Calculated properties

Calculations on NbCSi [Fdd2] (at 1.5 GPa) with DFT-PBE yield a volume of 12.1 Å³/atom. Calculations on monoclinic Si5C4Ge [Cm, #8] (+0.5% [100] uniaxial strain) with PET-OMAD-S (machine-learned potential) yield an energy relative to the unstrained cell of 0.363 meV/atom and a uniaxial stress, positive in tension of 1.867 GPa. Calculations on tetragonal Mn3SnN [P-4m2, #115] with DFT-PBE yield a volume of 12.2 Å³/atom. Calculations on monoclinic Sc2TaNbO8 [P2, #3] (+4.5% [010]/[100] shear strain) with DFT-PBE yield a mean electron effective mass of 2.19 m_e. With DFT-r2SCAN, we obtain for trigonal PdNi [P-3m1, #164] (remark: doubtful: it includes the strain energy of another functional's geometry) a formation energy of 0.10 eV/atom. Calculations on rhombohedral BiAlO3 with DFT-r2SCAN yield a formation energy of -2.32 eV/atom. With DFT-r2SCAN, we obtain for monoclinic Li4Cr5Sn3O16 [Cm, #8] a largest spin moment on one atom of 2.920 μB. With PET-OMat-S (machine-learned potential), we obtain for GeScSbTe4 [I-4m2] a volume of 31.5 Å³/atom. With r2SCAN+D3(BJ), we obtain for SiBr4 [P21/c] (at 0.5 GPa) a volume of 31.6 Å³/atom. As measured, SiBr4 (P21/c) at ambient pressure has a volume of 33.91 Å³/atom (147 K, diffraction). Calculations on α-Sn [Fd-3m] (at 3 GPa) with optB88-vdW yield a density of states within about 0.2 eV of the Fermi level of 0.056 states/eV per atom. Calculations on orthorhombic InGaPSb [Pmm2, #25] (-0.8% (010) biaxial strain) with DFT-PBEsol yield a volume of 26.5 Å³/atom. Calculations on hexagonal GST-147 [P-3m1, #164] with HSE06@PBE (remark: doubtful: the step to a band edge, which was taken from another method's bands, may not hold here) yield a calculated smallest direct gap of 0.303 eV. Calculations on orthorhombic HfZrTi2Se8 [Pmm2, #25] with DFT-PBEsol yield a volume of 21.2 Å³/atom. Calculations on orthorhombic copper barium tin selenide [Ama2, #40] (-1% (001) biaxial strain) with HSEsol yield a calculated smallest direct gap of 1.362 eV. When unstrained BaCu2SnSe4 (orthorhombic, Ama2) is measured, the band gap is 1.72 eV. With PBE+D3, we obtain for tetragonal Ge2CO2 [I-4m2, #119] a lowest optical phonon at the zone centre (negative if imaginary) of 168.2 cm⁻¹. With DFT-r2SCAN, we obtain for trigonal SrZn2P2 [P-3m1, #164] a volume of 20.4 Å³/atom. With PET-MAD-S 1.6 (machine-learned potential), we obtain for orthorhombic LiPb [Fdd2, #43] an energy relative to the P-6m2 order of 16.40 meV/atom. Calculations on SiO2 [P6422] with Tersoff (force field) yield a volume of 14.3 Å³/atom. Experiment gives it a volume of 13.23 Å³/atom (diffraction). With DFT-PBEsol, we obtain for Au6GaAlH12 [R-3m] a formation energy of 0.41 eV/atom. Calculations on cubic KNaO [F-43m, #216] with DFT-PBEsol yield a volume of 18.0 Å³/atom. With revPBE, we obtain for rhombohedral MgGePBi [R3m, #160] (pressure: 2 GPa) a mean Fermi velocity of 7.896 10⁵ m/s. With DFT-r2SCAN, we obtain for monoclinic TiMo3N4 [P2/m, #10] (+0.8% (001) biaxial strain) a lattice constant a of 4.973 Å, a lattice constant b of 2.880 Å, a lattice constant c of 5.600 Å, a density of 8.113 g/cm³, a mean distance to the nearest neighbour of 2.156 Å and a shortest distance from Mo to its first shell of neighbours of 2.159 Å. Calculations on monoclinic HfZrTaNbS8 [P2/m, #10] with PBE+D3(BJ) (remark: doubtful) yield a density of states within about 0.4 eV of the Fermi level of 0.369 states/eV per atom. With DFT-PBE, we obtain for cubic silver metavanadate [Fd-3m, #227] (constrained to the AgTaO3 lattice) a hole mass (harmonic mean over directions) of 0.887 m_e. Calculations on cubic perovskite CaNbO3 with PW91 (remark: doubtful: it includes the strain energy of another functional's geometry) yield a formation energy of -2.81 eV/atom. With DFT-PBE, we obtain for trigonal SnSi3O8 [P3m1, #156] a mean electron effective mass of 0.76 m_e. Calculations on HfZrTi2O8 [I-4] with DFT-HSE06 yield a calculated band gap of 4.80 eV. With DFT-PBEsol, we obtain for B2 PdLi (+2% (001) biaxial strain) (remark: without LO-TO splitting) a highest zone-center phonon frequency of 393 cm-1. Calculations on orthorhombic HfWSiPd [Pmmm, #47] with LDA (VWN) yield a density of states within about 0.2 eV of the Fermi level of 0.562 states/eV per atom. Calculations on orthorhombic antimony(III) oxide [Fdd2, #43] with PBE+D3(BJ) yield a bulk modulus of 10 GPa. Measurements on Sb2O3 (Pccn) find a bulk modulus of 27 GPa (powder, high-pressure X-ray diffraction). With DFT-PBE, we obtain for trigonal TaSi5C6 [P3m1, #156] (remark: doubtful: it includes the strain energy of another functional's geometry) a formation energy of -0.12 eV/atom. With EAM (force field), we obtain for tetragonal Fe2PtPd9 [P4/mmm, #123] a volume of 14.2 Å³/atom.